{"compound": "ZnBeTe2", "space_group": "#31", "system": "Zn-on-Te antisite defect (Zn_Te), position 2a, x/a = 0, y/b = 0.1, z/c = 0.38", "method": "HSE", "(2+/+) double donor level above the valence band [eV]": 0.51, "(2+/+) double donor level below the conduction band [eV]": 2.06, "(+/0) donor level above the valence band [eV]": 0.89, "(+/0) donor level below the conduction band [eV]": 1.68, "(0/-) acceptor level above the valence band [eV]": 1.29, "(0/-) acceptor level below the conduction band [eV]": 1.28}
{"compound": "TbCo2Si2(001)", "space_group": "#139", "system": "terminated by a half layer of Tb, with Si beneath", "method": "r²SCAN", "perpendicular relaxation of the outermost terbium atoms away from the slab's central plane [Å]": -0.34}
{"compound": "D019 Mg3Sn(10-11)", "system": "terminated by 2 Mg, with MgSn beneath", "method": "r²SCAN", "workfunction [eV]": 3.59}
{"compound": "GeV4S8", "space_group": "I-4m2", "system": "(001) surface, ending in 4 S over 2 V, from the bulk band edges", "method": "r²SCAN", "electron affinity χ [eV]": 5.29}
{"compound": "CaZn2P2(0001)", "space_group": "#164", "system": "Zn-terminated, with P beneath, from the bulk band edges", "lab value": "CaZn2P2 (P-3m1): ionisation energy 5 eV (powder, photoelectron yield spectroscopy)", "method": "HSE", "ionization potential [eV]": 4.68}
{"compound": "Rh2ZrTe3", "space_group": "P21/m", "method": "r²SCAN+rVV10", "computed Eg (1L) [eV]": 0.00}
{"compound": "wurtzstannite copper zinc tin sulphide", "system": "Sn vacancy (V_Sn)", "method": "HSE", "remark": "further charges may be stable", "(+/0) donor level above the valence band [eV]": 0.24, "(+/0) donor level below the conduction band [eV]": 0.98, "(0/-) acceptor level above the valence band [eV]": 0.88, "(0/-) acceptor level below the conduction band [eV]": 0.34}
{"compound": "orthorhombic CaVO3", "method": "r²SCAN+U", "dNN(V–O) [Å]": 1.85, "dNN(Ca–O) [Å]": 2.33}
{"compound": "ordered Hf0.5Zr0.5O2", "space_group": "#7", "system": "Y replacing Hf adjacent to Y replacing Zr (Y_Hf–Y_Zr), modeled as an ordered alloy", "method": "HSE", "remark": "the host may rearrange around Y_Hf–Y_Zr(+2)", "net spin magnetic moment ms at defect charge +2 [Bohr magnetons]": 2}
{"compound": "YCr4Al8", "space_group": "I4/mmm", "system": "(110) surface, ending in 2 Cr over 2 Al", "method": "r²SCAN", "workfunction [eV]": 4.08}
{"compound": "ZnB9N(0001)", "space_group": "#166", "system": "Zn-terminated, with 3 B beneath", "method": "r²SCAN", "perpendicular relaxation of the outermost zinc atoms away from the slab's central plane [Å]": -0.14}
{"compound": "SmTiO3Cl(010)", "space_group": "#12", "system": "SmTiO3Cl-terminated, with SmTiO3Cl beneath", "method": "r²SCAN", "surface energy γ [J/m^2]": 0.79}
{"compound": "Bi2OSe2", "space_group": "P4/nmm", "system": "(100) surface, ending in Bi2OSe2 over Bi2OSe2", "method": "r²SCAN+rVV10", "surface energy γ [J/m^2]": 0.57}
{"compound": "Bi14Mo5O36", "space_group": "#5", "system": "H at an interstitial site (H_i)", "method": "r²SCAN with HSE06 band edges", "remark": "further charges may be stable", "(+/0) donor level above the valence band [eV]": 2.83, "(+/0) donor level below the conduction band [eV]": 0.81, "(0/-) acceptor level above the valence band [eV]": 2.83, "(0/-) acceptor level below the conduction band [eV]": 0.81}
{"compound": "Ag2CdSnSe2S2", "space_group": "Fmm2", "method": "r²SCAN+rVV10", "dNN(Sn–S) [Å]": 2.43, "dNN(Ag–S) [Å]": 2.51, "dNN(Sn–Se) [Å]": 2.54, "dNN(Cd–S) [Å]": 2.56}
{"compound": "Sr2DyRuO6", "space_group": "P21/c", "system": "(010) surface, ending in O over O and Sr", "method": "r²SCAN", "perpendicular relaxation of the outermost oxygen atoms away from the slab's central plane [Å]": -0.35}
{"compound": "Tb4Fe3B6", "space_group": "C2/m", "system": "(110) surface, ending in Tb over 2 B and Fe", "method": "r²SCAN", "workfunction [eV]": 2.97}
{"compound": "LiCuO", "space_group": "#139", "system": "Cl replacing O (Cl_O)", "method": "r²SCAN with HSE06 band edges", "(+/0) donor level above the valence band [eV]": 1.19, "(+/0) donor level below the conduction band [eV]": 1.11, "(0/-) acceptor level above the valence band [eV]": 1.79, "(0/-) acceptor level below the conduction band [eV]": 0.50}
{"compound": "MoS0.486Se1.514", "space_group": "R3m", "system": "random alloy", "method": "HSE", "computed band-gap energy [eV]": 1.43}
{"compound": "monoclinic lanthanum orthotantalate", "space_group": "#14", "system": "W replacing Ta (W_Ta)", "method": "r²SCAN with HSE06 band edges", "N_unpaired (q = +1)": 0.00, "N_unpaired (q = 0)": 1, "N_unpaired (q = -1)": 2, "N_unpaired (q = -2)": 3}
{"compound": "Zn0.5Mn0.5V2O4", "space_group": "#88", "system": "random substitutional alloy", "method": "r²SCAN+U", "formation enthalpy [eV per atom]": -2.38}
{"compound": "CuAu-I ordered In0.5Ga0.5As", "system": "Si replacing Ga (Si_Ga)", "method": "HSE", "(+/0) donor level above the valence band [eV]": 0.70, "(+/0) donor level below the conduction band [eV]": 0.00}
{"compound": "Sr2Ti2Sb2OF2", "space_group": "#139", "method": "r²SCAN", "net magnetization [μB/atom]": 0.00}
{"compound": "elemental antimony(110)", "space_group": "#221", "system": "terminated by a half layer of Sb, with Sb beneath", "method": "r²SCAN+rVV10", "surface energy γ [J/m^2]": 0.58}
{"compound": "LiTaO3", "system": "O migration by the vacancy mechanism, rhombohedral, charge +2", "method": "RPA+ on r²SCAN's orbitals", "remark": "not checked against measurements", "activation barrier for one jump of 2.83 Å (third-shortest jump length) [eV]": 1.00}
{"compound": "Ca2Mn3O8(31-1)", "space_group": "#12", "system": "terminated by 2 O, with Mn beneath", "method": "r²SCAN+U", "Mn magnetic moment (topmost sites, within atomic spheres) [Bohr magnetons]": 2.50}
{"compound": "CdAlSbTe(11-20)", "space_group": "#160", "system": "CdAlSbTe-terminated, with CdAlSbTe beneath", "method": "r²SCAN+rVV10", "directionally averaged tensile surface stress [N/m]": 0.5}
{"compound": "Co7Ga(110)", "space_group": "#225", "system": "terminated by a half layer of Co, with Co3Ga beneath", "method": "r²SCAN", "Co magnetic moment (topmost sites, within atomic spheres) [Bohr magnetons]": 2.01}
{"compound": "SrCaCrF7(100)", "space_group": "#62", "system": "F-terminated, with CaF4 beneath", "method": "r²SCAN+U", "surface energy γ [J/m^2]": 0.71}
{"compound": "LaMnTeO6(001)", "space_group": "#15", "system": "terminated by a half layer of La, with O beneath, from the bulk band edges", "method": "r²SCAN+U", "ionization potential [eV]": 3.26}
{"compound": "BaPtSb", "space_group": "P-6m2", "system": "(10-10) surface, ending in half a plane of Ba over Pt and, on the other side, ending in half a plane of Ba over Sb", "method": "r²SCAN+rVV10", "γ_avg [J/m^2]": 1.07, "azimuthally averaged mean surface stress (tensile > 0) [N/m]": -0.6}
{"compound": "Mg2Al4Si5O18", "space_group": "#66", "system": "B replacing Si (B_Si), 4a (0, 0, 0.25), allowed μi giving the lowest defect ΔHf", "method": "r²SCAN with HSE06 band edges", "remark": "further charges may be stable", "formation energy with the Fermi level at midgap [eV]": 1.22}